DFT results

Br₂MnO₂Ti (Pmm2), +2% biaxial strain in the (001) plane
functional: rev-vdW-DF2
largest spin moment on one atom: 4.306 μB
energy relative to the unstrained cell: 7.371 meV/atom
mean in-plane stress, positive in tension: 3.205 GPa

GeO₆Si₂ (C2)
functional: r2SCAN
calculated band gap: 5.50 eV

Ga₂N₅Sc₂Y (Imm2), -1.6% uniaxial strain along [001]
functional: r2SCAN+D3(BJ)
electron effective mass: 0.36 electron masses

In2Al4PAs5 (Cm)
functional: WC
remark: doubtful: it includes the strain energy of another functional's geometry
formation energy: -0.37 eV per atom

InGaAlN3 (P63mc)
functional: PBEsol
remark: without LO-TO splitting
highest zone-center phonon: 773 cm⁻¹

bcc elemental antimony
functional: r2SCAN
lattice constant a: 3.770 Å
density: 7.545 g/cm³
mean distance to the nearest neighbour: 3.265 Å
observed: Sb (antimony, A7 (arsenic type), R-3m): density = 6.7 g/cm³

double perovskite Ba₂NbO₆Sc
functional: PBE
volume: 14.3 Å³ per atom

ScTaCl8 (P2)
functional: PBEsol
remark: doubtful: it includes the strain energy of another functional's geometry
formation energy: -1.81 eV per atom

Cu₂GaInO₄ (P-3m1), +2.4% biaxial strain in the (0001) plane, other dimensions held
functional: PBE
remark: doubtful
energy relative to the unstrained cell: 10.66 meV/atom

Co₂NiSi₈V (P4/mmm), at 4 GPa
functional: GFN1-xTB (tight binding)
volume: 14.3 Å³ per atom

In5Bi3 (I4/mcm), +0.75% uniaxial strain along [110]
functional: PBE
density of states within about 0.4 eV of the Fermi level: 0.537 states/eV per atom
energy relative to the unstrained cell: 0.086 meV/atom
uniaxial stress, positive in tension: 0.239 GPa

Ag₂BiMn₃O₈ (R-3m)
functional: PBE+U
lattice constant a: 6.083 Å
lattice constant c: 16.95 Å

B1 indium mononitride
functional: r2SCAN
Poisson's ratio (Hill average): 0.259
longitudinal speed of sound in a polycrystal: 6.231 km/s
transverse speed of sound in a polycrystal: 3.552 km/s
elastic Debye temperature: 504.1 K
observed: InN (P63mc): Debye temperature = 660 K (298 K)

SiSn (R-3m)
functional: PBE
formation energy: 0.22 eV per atom

zinc-blende ZnTe, +2.25% biaxial strain in the (001) plane
functional: PBEsol
lowest optical phonon at the zone centre (negative if imaginary): 178.8 cm⁻¹

FeNiPdPt (Pmmm), +2% uniaxial strain along [001], other dimensions held
functional: EAM (force field)
energy relative to the unstrained cell: 4.049 meV/atom
uniaxial stress, positive in tension: 4.972 GPa

Ge₄Ni₃Pt (Pmc2₁), +4.5% uniaxial strain along [100], other dimensions held
functional: SevenNet-0 (machine-learned potential)
energy relative to the unstrained cell: 13.51 meV/atom
uniaxial stress, positive in tension: 6.561 GPa

Ag₂AlInTe₄ (I-4), +1.6% biaxial strain in the (001) plane, other dimensions held
functional: PET-MAD-S 1.6 (machine-learned potential)
energy relative to the unstrained cell: 4.634 meV/atom
mean in-plane stress, positive in tension: 1.389 GPa

1T-platinum(IV) selenide (P-3m1), at 0.5 GPa
functional: LDA
volume: 19.2 Å³ per atom
observed: PtSe2 (P-3m1) at ambient pressure: volume = 20.18 Å³/atom (diffraction)

ScLuAl2O6 (Pmma)
functional: PBE
longest distance from O to its first shell of neighbours: 2.138 Å

Co₆Ge₃NbSi₃ (P6mm)
functional: PBE
remark: doubtful: it includes the strain energy of another functional's geometry
formation energy: -0.33 eV per atom

Ge₅S₄Se (I4/mmm)
functional: revTPSS
remark: doubtful: it includes the strain energy of another functional's geometry
formation energy: -0.23 eV per atom

B₄HoV (Pbam)
functional: PBE
formation energy: -0.72 eV per atom

C₅Ta₃Zr₂ (R-3m)
functional: PBEsol
lattice constant a: 3.201 Å
lattice constant c: 39.28 Å
density: 11.23 g/cm³
mean distance to the nearest neighbour: 2.251 Å
shortest distance from Ta to its first shell of neighbours: 2.226 Å
longest distance from Ta to its first shell of neighbours: 2.242 Å

FeMnPdPt (Pmmm)
functional: PBEsol
remark: not the ground state
density: 12.49 g/cm³
mean distance to the nearest neighbour: 2.657 Å
lattice constant a: 3.627 Å
lattice constant b: 3.885 Å
lattice constant c: 3.890 Å
mean distance from the Pd site to its 12 nearest neighbours: 2.688 Å

NbO₈TiV₂ (Cmmm), +1.2% biaxial strain in the (100) plane
functional: HSE06
largest spin moment on one atom: 1.173 μB

AlMoNi₂ (Fm-3m)
functional: r2SCAN
bulk modulus: 215 GPa

Al₂Ni (P-3m1), -1.6% uniaxial strain along [0001]
functional: EAM (force field)
lowest optical phonon at the zone centre (negative if imaginary): 161.6 cm⁻¹

S₅Se₃Sn₄ (R3m), -0.75% uniaxial strain along [1-100]
functional: GLLB-SC
calculated band gap: 1.40 eV
observed: unstrained SnS1.25Se0.75 (alloy, P-3m1): optical gap = 1.71 eV (300 K, piezoreflectance)

O₉Pb₃SnTi₂ (P4/mmm)
functional: AM05
remark: doubtful
hole mass (harmonic mean over directions): 0.497 m_e

Ge₃Si₂Sn (P3m1), +2% uniaxial strain along [0001]
functional: GFN1-xTB (tight binding)
volume: 24.8 Å³ per atom

TiNb3C2N2 (P3m1), -0.5% biaxial strain in the (0001) plane
functional: PET-OMat-S (machine-learned potential)
energy relative to the unstrained cell: 1.014 meV/atom
mean in-plane stress, positive in tension: -2.871 GPa